DFT results

At the PBEsol level, Nb2WMo in P4mm shows an orientation-averaged ρλ product of 6.948 10⁻¹⁶ Ω m², an in-plane ρ_0 × λ (⊥ c) of 6.656 10⁻¹⁶ Ω m², a ρλ figure of merit for c-axis transport of 7.617 10⁻¹⁶ Ω m², an isotropic Poisson ratio (VRH) of 0.330, an isotropic aggregate V_P of 5.521 km/s and a polycrystalline shear wave velocity of 2.780 km/s. According to PBEsol, Na2InSbI3Br3 in P1, no. 1 has a volume per atom of 36.3 Å³ per atom. At the r2SCANh level, ScPdP in F-43m, no. 216 shows a calculated E_g of 1.06 eV. At the r2SCAN+D3(BJ) level, Pt4S2Se5Te in P3m1, no. 156 shows a volume per atom of 20.8 Å³ per atom. According to rVV10, HP1-silicon disulfide (remark: without LO-TO splitting) has a highest Γ-point phonon frequency of 569 cm⁻¹. As measured, SiS2 (bulk chain structure of edge-sharing tetrahedra, Ibam) has a highest zone-centre phonon of 630 cm⁻¹ (Raman). At the r2SCAN level, Cu2GeSTe2 in Imm2, no. 44 (-1.5% axial strain in the [001] direction) shows a volume per atom of 23.7 Å³ per atom. At the PBEsol level, Ba2SrZr3O9 in P6_3/mmc, no. 194 shows a reciprocal of the direction-averaged inverse hole effective mass of 1.617 m₀ and a highest zone-center phonon frequency of the computed cell of 837.6 cm⁻¹. According to PBEsol, NiTi in P21/m (remark: doubtful: it relaxed to a cell whose proportions differ from the given one's by over 8%) has a density of electronic states g(E) within roughly 0.2 eV on either side of the Fermi level of 0.689 states/eV per atom and an average band velocity magnitude at E_F of 2.096 10⁵ m/s. According to PET-OMAD-S (machine-learned potential), CuAl2-type AgIn2 ((110) biaxial strain, ε = -3%) has a volume per atom of 21.2 Å³ per atom. In the lab, unstrained AgIn2 (I4/mcm) shows a volume of 22.17 Å³/atom (diffraction). According to HISS+SOC, RbCsAu4P2 in I-4m2, no. 119 has a calculated E_g of 1.77 eV. According to r2SCAN, copper(II) sulfide in P6_3mc, no. 186 has a lowest q = 0 optical phonon frequency ν_opt (minus sign if imaginary) of 25.21 cm⁻¹. According to PBEsol, VFeRhPt in Pmmm, no. 47 (+0.5% axial strain in the [001] direction) (remark: doubtful) has a total magnetic moment per atom of 0.43 μB per atom. According to r2SCAN+rVV10, molybdenum trioxide in P-42_1m, no. 113 has an E_f of -2.08 eV per atom. When MoO3 (orthorhombic MoO3 type, Pnma) is measured, the formation enthalpy is -180.3 kcal/mol (298 K). At the r2SCAN level, TiOs2Pb in Fm-3m shows a density of electronic states g(E) within roughly 0.2 eV on either side of the Fermi level of 0.253 states/eV per atom and an average band velocity magnitude at E_F of 1.653 10⁵ m/s. At the PBEsol+D3 level, Cd4SeTe3 in Pm, no. 6 shows a calculated E_g of 0.61 eV. According to HISS+SOC, In7PAs6 in R3m, no. 160 (under an applied pressure of 8 GPa) has a calculated E_g of 1.40 eV. According to mBEEF, Rb4Li4Te3Se in I4mm (remark: doubtful) has a reciprocal of the direction-averaged inverse hole effective mass of 0.963 m₀. At the LDA level, hexagonal lithium phosphide in P6_3/mmc, no. 194 shows an electron effective mass m* of 0.28 m₀. According to r2SCAN, barium telluride in Pm-3m, no. 221 ((001) biaxial strain, ε = -1%) has a calculated E_g of 1.11 eV. According to PBEsol, NbMo2 in Cmme, no. 67 has an isotropic aggregate V_P of 6.170 km/s, a polycrystalline shear wave velocity of 3.164 km/s and a Debye temperature from elastic constants of 418.8 K. According to r2SCAN, Ba2YAsO6 in Fm-3m, no. 225 has a calculated minimum vertical band gap of 4.183 eV. At the DD-RSH-CAM level, NaYOsH6 in F-43m (at 12 GPa) shows a calculated minimum vertical band gap of 5.257 eV. At the PET-MAD-S 1.6 (machine-learned potential) level, GaP3 in R-3m, no. 166 shows an E_f of -0.11 eV per atom. At the HSE06 level, CoZnSi in P2_1/m, no. 11 shows an E_f of -0.06 eV per atom.